Calculated properties

Measurements on Bi2Te3 (rhombohedral tetradymite, R-3m) find a band gap of 0.13 eV (earlier experiments). Calculations on orthorhombic Bi2Te3 in Pnma with HSE06 yield a calculated band gap of 0.93 eV.

Calculations on orthorhombic RbNbB2O6 in Pmn21 with r2SCAN yield an electron mass parallel to the b-axis of 0.79 m0, an electron effective mass along the c axis of 1.4 m0 and an electron m* (∥ a) of 2.2 m0.

Calculations on Ba5RhAg2 in C2/c with r2SCAN yield an orbital-resolved DOS at EF for Ba 5d (eV⁻¹ per Ba atom) of 0.79, an orbital-resolved DOS at EF for Rh 4d (eV⁻¹ per Rh atom) of 0.17 and an orbital-resolved DOS at EF for Ag 4d (eV⁻¹ per Ag atom) of 0.018.

Calculations on tetragonal CoNiAl2 in P4/mmm with r2SCAN yield a product of resistivity and electron mean free path along the least favourable axis of 11.9 ×10⁻¹⁶ Ω m² and a transport spin polarization Pt of 44 %.